Simulation summary

Formula  Space group  Case  observed  Theory  Remark  E$_{vac}$ − E$_{F}$ [eV]
RuIr$_{5}$(010) slab  C2/m, no. 12  4.0 Å thick  -  LDA  -  5.17
PbTi3  P63/mmc  (0001) surface, 4.7 Å film  -  GGA-PBE  -  4.16
WTiO$_{4}$(100) slab  I$\bar{4}$m2, no. 119  5.8 Å thick  -  GGA-PBEsol  -  4.17
PdAu  -  (110) film, approx. thickness: 10 Å, orientation: {100} (parent cubic basis), substitution: Cu for outermost Au  -  r2SCAN+SOC  doubtful  4.76
Ti$_{2}$VC$_{2}$N(110) slab  I4mm, no. 107  6.3 Å thick  -  revPBE  -  3.33
TaS$_{2}$  -  sheet  -  LDA  -  6.15
CaMnCoP$_{2}$(100) slab  I$\bar{4}$m2, no. 119  5.7 Å thick  -  rev-vdW-DF2  doubtful  4.29
Ti$_{3}$VCN(100) slab  Imm2, no. 44  6.1 Å thick  -  GGA-PBE  -  3.48
AlB2-type HfB2  P6/mmm  (11-20) surface, 9.4 Å film  HfB2 (P6/mmm): work function = 3.54 eV (extrapolated to 0 K from linear high-temperature dependence)  r²SCAN  -  4.30
B1 TiC(001) slab  -  12.9 Å thick  work function = 3.8 eV ((001) face, experiment quoted from Oshima et al.)  LDA  -  4.87
Ca$_{2}$N  -  (11-20) film, ~9 Å thick, outermost Ca replaced by Ba  -  r²SCAN  -  2.02
rock-salt NbC  Fm-3m  (001) surface, 9.0 Å film  NbC (Fm-3m): work function = 3.8 eV  GGA-PBE  -  3.56
fluorite-type CoSi2  Fm-3m  (110) surface, 9.5 Å film  CoSi2 (Fm-3m): work function = 4.4 eV  GGA-PBEsol  -  4.91
dhcp Al(10$\bar{1}$1) slab  -  7.8 Å thick  Al (fcc, Fm-3m): work function = 4.19 eV  GGA-PBE  -  4.06
rock-salt TiN  Fm-3m  (001) surface, 4.2 Å film  TiN (Fm-3m): work function = 4.5 eV  GGA-PBE  -  2.64
TaSe2  P63/mmc  sheet, 1 layer  TaSe2 (P63/mmc): work function = 5.5 eV (film, 4 layers, in-situ ultraviolet photoemission)  LDA  -  5.63
Pt2Mo-type VNi$_{2}$(001) slab  -  3.8 Å thick  -  GGA-PBEsol  -  5.06
LiAg$_{2}$Cd(110) slab  Fm$\bar{3}$m, no. 225  4.7 Å thick  -  revPBE+D3(BJ)  -  3.64
HfO2  -  (100) film, about 7 Å thick, with Se for the outermost O  -  optB88-vdW  doubtful  3.97
PtSeTe(11$\bar{2}$0) slab  P3m1, no. 156  7.8 Å thick  -  GGA-PBEsol  -  5.05
BaRh$_{2}$AsP(100) slab  I4mm, no. 107  4.0 Å thick  -  GGA-PBEsol  -  4.45
C40 VSi$_{2}$(0001) slab  -  10.6 Å thick  VSi2 (P6222): work function = 3.2 eV (298 K)  GGA-PBE  -  4.10
bcc Ta(110) slab  -  11.6 Å thick  work function = 4.73 eV (bcc, single crystal, (110) face)  GGA-PBE  -  4.29
Te(001) slab  Pm$\bar{3}$m, no. 221  9.6 Å thick  Te (P3121): work function = 4.7 eV (contact potential)  GGA-PBE  -  4.43
Cu$_{2}$TlS$_{2}$(101) slab  I4/mmm, no. 139  10.7 Å thick  -  r²SCAN  -  5.44
MnZnTe2  -  (10-10) film, about 11 Å thick, with S for the outermost Te  -  GGA-PBE  -  5.20
Ta$_{5}$MoC$_{6}$(100) slab  C2/m, no. 12  14.1 Å thick  -  r²SCAN  -  4.13
YLuAsBi(11$\bar{2}$0) slab  R3m, no. 160  6.3 Å thick  -  GGA-PBEsol  -  3.95
WGeSi(110) slab  I4mm, no. 107  4.6 Å thick  -  GGA-PBEsol  -  4.56
LaB$_{5}$C(110) slab  P4mm, no. 99  14.7 Å thick  -  optB88-vdW  -  4.71
cubic BSb(110) slab  -  5.6 Å thick  -  GGA-PBE  -  5.09
MoP(11$\bar{2}$0) slab  P$\bar{6}$m2, no. 187  8.0 Å thick  -  r²SCAN  -  4.54